Compound  Symmetry  measured  Theory  Remark  Result
BaCu2O3  I41/amd  -  r²SCAN+U  -  maximum atomic magnetic moment μ_max 0.61 Bohr magnetons; magnetization 0.00 T; energy of the lowest non-ferromagnetic order relative to the ferromagnetic state -35 meV per magnetic atom
tetragonal NbScF7  P42/mnm  -  r²SCAN+rVV10  the magnetic order is undecided  maximum atomic magnetic moment μ_max 0.50 Bohr magnetons; magnetization 0.05 T; energy of the lowest non-ferromagnetic order relative to the ferromagnetic state -3 meV per magnetic atom
triclinic V17Ti7O56  P-1  -  r²SCAN+U  the magnetic order is undecided  maximum atomic magnetic moment μ_max 0.74 Bohr magnetons; magnetization 0.01 T; energy of the lowest non-ferromagnetic order relative to the ferromagnetic state 0.0 meV per magnetic atom
distorted inverse spinel lithium copper vanadate  -  ordered moment 0.31 μB (orthorhombically distorted inverse spinel, single crystal, for Cu, elastic neutron diffraction), saturation moment per atom 0.1643 μB (single crystal, in a saturating field, along c, 1.3 K, pulsed-field magnetisation)  r²SCAN+U  -  maximum atomic magnetic moment μ_max 0.67 Bohr magnetons; magnetization 0.00 T; energy of the lowest non-ferromagnetic order relative to the ferromagnetic state -4 meV per magnetic atom
Li6Ir2O7  C2/m  -  r2SCAN  -  maximum atomic magnetic moment μ_max 1.08 Bohr magnetons; magnetization 0.00 T; energy of the lowest non-ferromagnetic order relative to the ferromagnetic state -164.6 meV per magnetic atom
TcClF3  Imm2  -  r²SCAN+rVV10  -  maximum atomic magnetic moment μ_max 1.64 Bohr magnetons; magnetization 0.00 T; energy of the lowest non-ferromagnetic order relative to the ferromagnetic state -38.6 meV per magnetic atom
zinc-blende CoO  F-43m  CoO (rock salt, Fm-3m): ordered moment 3.7 μB (for Co)  r²SCAN+U+rVV10  -  maximum atomic magnetic moment μ_max 2.43 Bohr magnetons; magnetization 0.00 T; energy of the lowest non-ferromagnetic order relative to the ferromagnetic state -95.2 meV per magnetic atom
monoclinic SnCoNiCuS4  P21  -  r²SCAN+rVV10  -  maximum atomic magnetic moment μ_max 2.16 Bohr magnetons; magnetization 0.00 T; energy of the lowest non-ferromagnetic order relative to the ferromagnetic state -16 meV per magnetic atom
rhombohedral GaRuMn3Sb5  R3m  -  r²SCAN+rVV10  the magnetic order is undecided  maximum atomic magnetic moment μ_max 3.93 Bohr magnetons; magnetization 0.58 T; modulus of the electron spin polarization P(EF) 30 %; energy of the lowest non-ferromagnetic order relative to the ferromagnetic state 0.0 meV per magnetic atom
KSbO3-type Os3Bi3O11  -  -  PBEsol  the magnetic order is undecided  maximum atomic magnetic moment μ_max 0.10 Bohr magnetons; magnetization 0.03 T; modulus of the electron spin polarization P(EF) 28 %; energy of the lowest non-ferromagnetic order relative to the ferromagnetic state 0.0 meV per magnetic atom
cubic In2RhCo3Zr2  Pn-3m  -  r2SCAN  -  maximum atomic magnetic moment μ_max 1.55 Bohr magnetons; magnetization 0.00 T; modulus of the electron spin polarization P(EF) 0.00 %; energy of the lowest non-ferromagnetic order relative to the ferromagnetic state -107 meV per magnetic atom
cubic IrCu2O4  Fd-3m  -  r2SCAN  -  maximum atomic magnetic moment μ_max 0.33 Bohr magnetons; magnetization 0.12 T; modulus of the electron spin polarization P(EF) 53 %; energy of the lowest non-ferromagnetic order relative to the ferromagnetic state 10 meV per magnetic atom
monoclinic Cu5O4  C2/m  -  r²SCAN+U  -  maximum atomic magnetic moment μ_max 0.63 Bohr magnetons; magnetization 0.00 T; energy of the lowest non-ferromagnetic order relative to the ferromagnetic state -24 meV per magnetic atom
tetragonal GaMn3Cu2O8  P43212  -  r²SCAN+rVV10  the magnetic order is undecided  maximum atomic magnetic moment μ_max 3.35 Bohr magnetons; magnetization 0.00 T; energy of the lowest non-ferromagnetic order relative to the ferromagnetic state -12 meV per magnetic atom
Mn7SiO16  Cmmm  -  r²SCAN+U  -  maximum atomic magnetic moment μ_max 2.52 Bohr magnetons; magnetization 0.16 T; energy of the lowest non-ferromagnetic order relative to the ferromagnetic state -28 meV per magnetic atom
monoclinic Ta7Cr3O19  Pm  -  r2SCAN  -  maximum atomic magnetic moment μ_max 3.17 Bohr magnetons; magnetization 0.00 T; energy of the lowest non-ferromagnetic order relative to the ferromagnetic state -204 meV per magnetic atom